Simulation summary

| crystal | symmetry | theory | average volume per atom [Å3/atom] | lab value |
|---|---|---|---|---|
| orthorhombic antiperovskite Ca3SiO | Pnma, No. 62 | hybrid DFT (HSE06) | 20.9 | volume = 20.98 Å³/atom (diffraction) |
| B-Nb2O5 | C2/c, No. 15 | rev-vdW-DF2 | 12.1 | volume = 11.91 Å³/atom (diffraction) |
| Sc4Ti3N7 | R-3, No. 148 | DFT (r2SCAN) | 10.4 | - |
| CuPO3 | Pnma, No. 62 | r2SCAN+rVV10 | 13.1 | - |
| NaMgBi | P-62m, No. 189 | DFT (r2SCAN) | 27.6 | - |
| AuAlS2 | P63/mmc, No. 194 | B3LYP | 20.4 | - |
| Na4MoO4Te | P-42m, No. 111 | r2SCAN+rVV10 | 22.4 | - |
| Sr7CuIr16O48 | P31m, No. 157 | DFT (r2SCAN) | 14.0 | - |
| CuVO3 | R3c, No. 161 | r2SCAN+U | 9.8 | - |
| Fe3Co2As4 | P42/m, No. 84 | DFT (r2SCAN) | 14.7 | - |
| MnV2O7 | Cc | r2SCAN+U | 13.9 | - |
| Ca12Ga8Al3Si12AsN36 | P1, No. 1 | DFT (r2SCAN) | 12.0 | - |
| Zn8Al8BiAs7S8 | Cm, No. 8 | r2SCANh | 21.7 | - |
| Ti4MoC5 | R-3m, No. 166 | DFT (r2SCAN) | 10.2 | - |
| ordered Mg0.75Cd0.25Te | P-4m2, No. 115 | HSEsol | 33.4 | - |
| MgTaN2 | R-3m, No. 166 | DFT (r2SCAN) | 10.3 | - |
| Mg4Ni3Ga2O10 | C2, No. 5 | hybrid DFT (HSE06) | 9.6 | - |
| Ca2TiO4 | Pbca, No. 61 | DFT (r2SCAN) | 12.4 | - |
| La11AgNb4O28 | P1, No. 1 | DFT (r2SCAN) | 14.8 | - |
| BeAl2SiO6 | Pnma, No. 62 | r2SCAN+rVV10 | 8.0 | - |
| Hf4TaC4N | C2/m, No. 12 | DFT (r2SCAN) | 12.0 | - |
| NbAlSb | P4/nmm, No. 129 | DFT (r2SCAN) | 19.7 | - |
| Bi2Co2O7 | Fd-3m | DFT (r2SCAN) | 11.2 | - |
| L10 TiGa | P4/mmm, No. 123 | DFT (r2SCAN) | 15.4 | - |
| TlCuSc2SeS3 | P2/m, No. 10 | r2SCAN+rVV10 | 21.0 | - |
| Cu2Nb4O11 | C2/c, No. 15 | DFT (r2SCAN) | 12.4 | - |
| Pd3Cu2S | P4132, No. 213 | DFT (r2SCAN) | 14.8 | - |
| Bi2GeO4(SO4) | I-4, No. 82 | hybrid DFT (HSE06) | 12.3 | - |
| Hf5Sb3 | I4/mcm, No. 140 | DFT (r2SCAN) | 21.7 | - |
| NbNiSn | F-43m, No. 216 | DFT (r2SCAN) | 17.8 | - |
| La7Ni8AuO16(O2)8 | P1 | r2SCAN+U | 13.0 | - |
| Ca20PbHgSn6As6Se18 | P31m | r2SCAN+rVV10 | 26.7 | - |